Computed values

At the r2SCAN meta-GGA level, In3Ga2BSb6 in P3m1 (+2% (11-20) biaxial strain) shows an atomic volume of 31.1 Å³/atom.
According to HSE06 hybrid DFT, PtZn2Ag2 in Cm has an atomic volume of 15.7 Å³/atom.
At the DFT (PBEsol) level, SrPtGe3 in I4mm (-3% (001) biaxial strain) shows an atomic volume of 19.7 Å³/atom.
At the DFT (PBEsol) level, ScPtPd2 in P4/mmm shows an atomic volume of 15.4 Å³/atom.
According to r2SCAN meta-GGA, Ir3RuO8 in Immm has an atomic volume of 10.6 Å³/atom.
At the rMS-RPBEl level, SrAg3Ga2 in P6/mmm shows an atomic volume of 21.0 Å³/atom.
According to PET-OMat-S (machine-learned potential), V2InO6 in C2/m (+2.25% (001) biaxial strain) has an atomic volume of 12.2 Å³/atom.
According to r2SCAN meta-GGA, Ta2MnPd9 in I4/mmm (I4/mmm-type order, 56% pairs of dissimilar atoms) has an atomic volume of 15.1 Å³/atom.
At the PET-MAD-S 1.6 (machine-learned potential) level, Rh3Zn in Imm2 shows an atomic volume of 13.6 Å³/atom.
At the PET-OMat-S (machine-learned potential) level, Ti2Si2WC5 in P3m1 shows an atomic volume of 12.1 Å³/atom.
At the MS1 level, MgSO in Imm2 shows an atomic volume of 14.7 Å³/atom.
According to CHGNet 0.3.0 (machine-learned potential), Mg2Ge3ZnS6 in P2/m (P = 6 GPa) has an atomic volume of 17.2 Å³/atom.
According to MACE-MPA-0 (machine-learned potential), Cu2SiTe3 in Imm2 has an atomic volume of 26.8 Å³/atom.
In experiments on unstrained C10H10F6IN2P (C2/m), the volume is 12.43 Å³/atom (170 K, diffraction). At the r2SCAN+D4 level, C10H10F6IN2P in C2/m (-1.5% biaxial strain in the (100) plane) shows an atomic volume of 11.6 Å³/atom.
At the HSEsol+SOC level, ZrAu4 in I4/m shows an atomic volume of 17.3 Å³/atom.
At the CHGNet 0.3.0 (machine-learned potential) level, NaCaIrH6 in P4/nmm (+1.6% (001) biaxial strain) shows an atomic volume of 11.0 Å³/atom.
Experimentally, TaPt3 (Pmmn) has a volume of 15.39 Å³/atom (diffraction). At the SevenNet-0 (machine-learned potential) level, TaPt3 in Pm-3m shows an atomic volume of 16.0 Å³/atom.
Experimentally, unstrained CuInS2 (I-42d) has a volume of 21.04 Å³/atom (diffraction). According to DFT-LDA, CuAu-ordered CuInS2 in P-4m2 (+1.6% (001) biaxial strain) has an atomic volume of 20.3 Å³/atom.
At the HSE06 hybrid DFT level, Rh2NiAgAl4 in Amm2 (at 10 GPa) shows an atomic volume of 12.9 Å³/atom.
At the r2SCAN+D3(BJ) level, LaFI2 in P63/mmc shows an atomic volume of 31.2 Å³/atom.
At the rev-vdW-DF2 level, MgSc2Te4 in R-3m shows an atomic volume of 28.7 Å³/atom.
According to PET-OMat-S (machine-learned potential), epsilon-FeSi has an atomic volume of 11.0 Å³/atom.
According to DFT (PBEsol), Pb3GeO8 in P2 (-4.5% (001) biaxial strain) has an atomic volume of 12.0 Å³/atom.
At the DFT (PBEsol) level, Tl2AuI3Br2 in P-1 shows an atomic volume of 35.1 Å³/atom.